Within r2SCAN, Pt2FeSb (I4/mmm) (lattice parameters set to FeRh2Sb values) (remark: without LO-TO splitting) is found to have a highest optical phonon frequency at Γ of 226 cm-1. Within r2SCAN, In4CuNi (P4/mmm) is found to have a lowest optical phonon frequency at Γ (imaginary shown as negative) of 73.42 cm-1. Cu2Mg2Ca3As4 (P-3m1) (lattice parameters set to Sr3Mg2Cu2As4 values) was studied in PBE0, where its theoretical energy band gap equals 1.58 eV. Within r2SCAN, GaBNAs (Pmc21) is found to have an enthalpy of formation of -0.22 eV atom⁻¹. In2Ir (P-62m) was studied in rev-vdW-DF2, where its theoretical energy band gap equals 0.00 eV. Within PBEsol, Al3AsSb2 (P3m1) (1 GPa) is found to have a lowest optical phonon frequency at Γ (imaginary shown as negative) of 42.92 cm-1, a lattice thermal conductivity (κxx + κyy + κzz)/3 at room temperature of 26.52 W m-1 K-1, a phonon thermal conductivity κph in the plane normal to c at room temperature of 28.10 W m-1 K-1, a c-axis κ_lat at room temperature of 23.36 W m-1 K-1 and a directionally averaged lattice thermal conductivity at room temperature without isotope scattering of 26.90 W m-1 K-1. Within r2SCAN+rVV10, α-lead(II) oxide (P4/nmm) (under biaxial strain of +3% in the (110) plane) is found to have a strain energy per atom of 10.03 meV/atom and an average in-plane stress (tensile positive) of 2.534 GPa. Within HSE06, Zn3MgO2S2 (Pmm2) is found to have a density of 4.845 g/cc, an average distance from each atom to its closest neighbor of 2.102 Å, a cell parameter a of 3.549 Å, a lattice constant b of 4.038 Å, a unit-cell parameter c of 7.570 Å and a mean nearest-neighbour distance of Mg of 2.026 Å. Within PET-OMAD-S (machine-learned potential), ordered CoSn1.5Si0.5 (Pn-3m) is found to have a volume of 17.4 Å³ per atom. AlGaS2Se (Cm) (ε_[010] = +1.2%, uniaxial) was studied in GW (G₀W₀@HSE06), where its theoretical smallest direct gap equals 3.672 eV. Within PBE0, pyrite-type silica (6 GPa) is found to have a theoretical smallest direct gap of 7.689 eV. Experimentally, SiO2 (P42/mnm) at ambient pressure has an optical gap of 8.75 eV (single crystal, 290 K, optical absorption threshold). Within r2SCAN, CaPtAl2 (R3m) (on the lattice of BaPtAl2) is found to have a room-temperature resistivity of 25.4 uOhm cm.